Calculated properties

formula, space group, functional, result, experiment
intermetallic Zr₄MnIr₃, I4/mmm, r2SCAN, Zr 4d orbital occupancy per atom 3.0; centre of gravity of the occupied Zr 4d states with respect to the Fermi energy -2.95 eV; Mn 3d orbital occupancy per atom 5.7; centre of gravity of the occupied Mn 3d states with respect to the Fermi energy -2.66 eV; Ir 5d orbital occupancy per atom 8.0; centre of gravity of the occupied Ir 5d states with respect to the Fermi energy -3.43 eV, -
intermetallic Nb₂Rh₃In₂, R3̄m, r2SCAN, ΔEf -0.40 eV/atom, -
ZnSiP, Cm, r²SCAN+rVV10, interband ε2 at 3 eV 8.8; interband ε2 at 5 eV 18, -
intermetallic Ca₂LaAg₂Sn₂, R3̄m, r2SCAN, C11 110 GPa; C12 39.4 GPa; C13 21.2 GPa; C33 55.2 GPa; C44 31.4 GPa; C14 4.0 GPa, -
gold indium germanide Au₃In₂Ge, Cmc2₁, r2SCAN, average QTAIM charge of Au -0.67 e; average QTAIM charge of In 0.76 e; average QTAIM charge of Ge 0.48 e, -
KHCl₂, I4/mcm, r²SCAN+rVV10, conduction-band density-of-states effective mass 0.43 m0; conduction band effective density of states Nc at 300 K 7e+18 cm⁻³; energy of the next conduction band above the lowest one 1.19 eV; valence-band hole effective mass 1.6 m0; density-of-states mass md* for holes 8.1 m0; Nv at 300 K 5.8e+20 cm⁻³, -
cesium bismuth selenide CsBi₃Se₅, Pnma, HSE06, theoretical bandgap 1.49 eV, -
thallium cerium osmium oxide Tl₂CeOs₃O₁₂, R3̄m, r2SCAN, total magnetic moment per atom 0.00 μ_B/atom, -
Mn2VO5, C2/c, r²SCAN+U, rigidity modulus 55.0 GPa; Young's modulus 142 GPa; Poisson ratio 0.29; mass density 4.06 g/cc; bulk modulus (K) 109 GPa; universal anisotropy index A^U 0.25, -
BaRuSbO6, P312, r2SCAN, pressure coefficient of the band gap dE_g/dP -4.4 meV/GPa; theoretical volume deformation potential of the band gap aV 0.40 eV; theoretical aV (lowest direct gap) 0.16 eV; d ln μ/d ln V of the magnetic moment μ 0.04; bulk modulus (K) 90.9 GPa, -
braunite Mn₇SiO₁₂, -, r²SCAN+U shifted to the HSE06 gap, "theoretical absorption onset energy minus bandgap 0.05 eV; optical absorption edge at 10 μm⁻¹ (direct transitions only) 1.74 eV; direct absorption coefficient at 589 nm 4.5 per μm; ideal solar cell efficiency η (thickness L = 0.5 μm, direct absorption) 28.9 %", -
YPdIn2, I4mm, r2SCAN, average volume of yttrium atoms by Bader partitioning 16.4 Å^3; average volume of palladium atoms by Bader partitioning 23.2 Å^3; average volume of indium atoms by Bader partitioning 23.7 Å^3, -
Nb4SiC2As, P-6m2, r2SCAN, Nb–C nearest-neighbor distance 2.23 Å; Nb–Si nearest-neighbor distance 2.65 Å; Nb–As nearest-neighbor distance 2.66 Å, -
yttrium manganese gallium germanide Y₃MnGa₃Ge₂, P6̄2m, r2SCAN, Ga 4p orbital occupancy per atom 2.2; centre of gravity of the occupied Ga 4p states with respect to the Fermi energy -3.39 eV; Ge 4s orbital occupancy per atom 1.3; centre of gravity of the occupied Ge 4s states with respect to the Fermi energy -8.99 eV; Ge 4p orbital occupancy per atom 3.0; centre of gravity of the occupied Ge 4p states with respect to the Fermi energy -2.95 eV, -
Mg3HgO4, Cmmm, r2SCAN, C44 79.0 GPa; C55 34.8 GPa; C66 82.6 GPa, -
Ba2Pb2YCu3O8, P2221, r2SCAN, energy separation to the next valence band of the same spin 0.00 eV, -
brannerite-type MgV2O6, C2/m, GW (G0W0@r²SCAN), theoretical bandgap 4.90 eV, -
beta-GaO(OH), Pmn2₁, r2SCAN, r2SCAN band gap before spin-orbit correction 4.09 eV, "GaO(OH) (Pnma): band gap 4.9 eV (nanostructure, UV-vis absorption)"
intermetallic Nb₂Pd₃Cu, P4/mmm, r2SCAN, unscreened intraband plasma energy 5.24 eV; unscreened plasma energy (minimum over polarisation directions) 4.83 eV; lowest plasmon excitation energy 10.11 eV; plasmonic quality factor −ε1/ε2 at 633 nm 0.49; opaque-surface solar absorptance α_sol 33 %; visible light transmittance of a 10 nm film 21 %, -
europium zinc germanide EuZnGe, P6₃/mmc, r2SCAN, Vzz(Eu) -0.38 ×10²¹ V/m²; Eu quadrupolar asymmetry parameter ηQ 0.00; modulus of the europium nuclear quadrupole coupling e²Qq/h 8.25 MHz; highest nuclear quadrupole resonance frequency of europium 2.48 MHz; Vzz(Zn) 8.36 ×10²¹ V/m²; Zn quadrupolar asymmetry parameter ηQ 0.00, -
CaGeI₄, C2/m, HSE06, theoretical bandgap 3.03 eV, -
Sc3PtC4, Immm, r2SCAN, interband ε2 at 3 eV 8.5; interband ε2 at 5 eV 8.7, -
TiRhIrZn, F-43m, r2SCAN, atomic volume 13.9 A^3/atom, -
intermetallic La₂Ni₅Cu₅, Pmmm, r2SCAN, g(EF) 0.38 per eV per atom, -